Benchmark for AmCl3 (P63/m)

### Formation energy
| source | value | notes |
|---|---|---|
| measured | -249.2 kcal/mol, or -2.702 eV/atom | formation enthalpy, 298 K |
| measured | -978 kJ/mol, or -2.534 eV/atom | formation enthalpy, solution calorimetry |
| MS0 | -2.073 eV/atom | calculated |
| MS-PBEl | -1.907 eV/atom | calculated |
| GGA-PBEsol | -2.066 eV/atom | calculated |
| r²SCAN | -2.318 eV/atom | calculated |

### Lattice constant a
| source | value | notes |
|---|---|---|
| measured | 7.38 Å | hexagonal |
| GGA-PBEsol | 7.331 Å | calculated |

### Density
| source | value | notes |
|---|---|---|
| measured | 5.87 g/cm³ | hexagonal, 298 K |
| r²SCAN | 5.73 g/cm³ | calculated |
| GGA-PBEsol | 6.052 g/cm³ | calculated |